First-principles data

* γ-InSe [R3m], -1% uniaxial strain along [1-100]: evGW@r2SCAN computed Eg 1.62 eV; vs measured: unstrained InSe (γ, R3m): band gap 1.29 eV
* WNbTiN₃ [#174]: DFT (LDA) computed Eg 0.00 eV
* lithium niobite (NbLiO₂), under uniaxial strain of +1% in the [112̄0] direction: MN12-SX computed Eg 2.41 eV
* cubic BaF₂, (001) plane strained biaxially by -1%: PBE0 computed Eg 9.68 eV; vs measured: unstrained BaF2 (Fm-3m): band gap 10.6 eV (probably a direct gap, at 298 K, by two-photon absorption)